Simulation summary

Rh$_5$Si$_2$Ge (Pbam) by DFT (r2SCAN) -> volume 13.6 Å³/atom
RuZr (Cmcm) by optPBE-vdW -> volume 18.0 Å³/atom; vs observed: RuZr (Pm-3m): volume 17.21 Å³/atom (diffraction)
ordered Mg$_{0.2}$Zn$_{0.8}$Se$_{0.8}$Te$_{0.2}$ (Cm) by PET-OMAD-S (machine-learned potential) -> volume 24.2 Å³/atom
magnesium orthovanadate (R$\bar{3}$m) by DFT (r2SCAN) -> volume 11.2 Å³/atom
InHgTeI (P3m1) by rVV10 -> volume 37.7 Å³/atom
USeO$_5$ (P2$_1$/m) by r²SCAN+D3(BJ) -> volume 15.1 Å³/atom; vs observed: volume 15.22 Å³/atom (diffraction)
K2MgH4 (I4/mmm) by SevenNet-0 (machine-learned potential) -> volume 16.0 Å³/atom; vs observed: volume 15.82 Å³/atom (diffraction)
β-cobalt pyroarsenate by r²SCAN+rVV10 -> volume 11.8 Å³/atom; vs observed: Co2As2O7 (P-1): volume 11.81 Å³/atom (295 K, diffraction)